crystal & space group & system & theory & remark & result & experimental value \\
\hline
intermetallic Ti2Ir & Fd-3m & - & SevenNet-l3i5 (machine-learned potential) & - & formation energy -0.66 eV per atom & - \\
Mg3HgZnS5 & R3m & - & mBEEF & - & mh* (harmonic average over directions) 0.563 mₑ & - \\
Sc2MnCdC (scandium manganese cadmium carbide) & P4/mmm & - & GAM & - & formation energy -0.06 eV per atom & - \\
C10H4N2S2 & P21/c & - & DD-r2SCANH & - & calculated minimum direct band gap 3.719 eV & - \\
intermetallic CoPt2Ni5 & Cmmm & - & OFR2 & doubtful: it includes the strain energy of another functional's geometry & formation energy -0.06 eV per atom & - \\
IrSi4O10 & P4/ncc & - & HSE06+D3 & - & net magnetic moment μ 0.20 μB/atom & - \\
intermetallic AuAg & P21/m & - & optPBE-vdW & - & electronic density of states near the Fermi level (within about 0.2 eV) 0.259 states/eV per atom & - \\
LaNb2Si2C & P4/mmm & - & MACE-MPA-0 (machine-learned potential) & - & wavenumber of the lowest-lying optical phonon at the Brillouin zone centre (negative if imaginary) 80.60 cm^-1 & - \\
Sr2NiH4 (strontium nickel hydride) & I4/mmm & - & PBEsol & - & wavenumber of the lowest-lying optical phonon at the Brillouin zone centre (negative if imaginary) 98.78 cm^-1 & - \\
Sn2GeSi5 & Imm2 & - & MS1 & doubtful: it includes the strain energy of another functional's geometry & energy per atom referenced to the Amm2 atomic arrangement 12.37 meV/atom & - \\
intermetallic Zr5Bi & Cmmm & - & r2SCAN & - & electronic density of states near the Fermi level (within about 0.2 eV) 1.042 states/eV per atom & - \\
CuMnS2 (copper manganese sulfide) & P63/mmc & at the lattice parameters of CuCoS2 & PBEsol & - & average nearest-neighbour interatomic distance 2.113 angstrom; mean distance d_avg of the 6 nearest atoms from the Mn site 2.258 angstrom & - \\
Pb2Mg2SSe3 & P3m1 & - & GW (G0W0 from HSE06) & - & calculated minimum direct band gap 2.623 eV & - \\
Ruddlesden-Popper dibarium stannate & - & - & r2SCAN & - & volume 16.5 A^3/atom & volume 16.17 Å³/atom (diffraction) \\
MnGa2SbO8 & Cmmm & at a pressure of 20 GPa & r2SCAN+rVV10 & - & net magnetic moment μ 0.17 μB/atom & - \\
MgZn5S4Se2 & P3m1 & at a pressure of 3 GPa & PET-OMat-S (machine-learned potential) & - & volume 20.8 A^3/atom & - \\